DFT results

compound, symmetry, system, method, calculated bandgap [eV], measured
CoRh(110) slab, #141, 9.0 Å film, r2SCAN+rVV10, 0.00, -
chromium thiophosphate, #12, "two-dimensional crystal, 1 layer", rev-vdW-DF2, 0.67, bulk CrPS4 (C2/m): optical gap = 1.4 eV (optical absorption edge)
BiSn₅Mg₆(001) slab, #71, 21.7 Å film, r²SCAN, 0.00, -
Au₄Si(001) slab, #20, 11.7 Å film, HSE12s, 0.00, -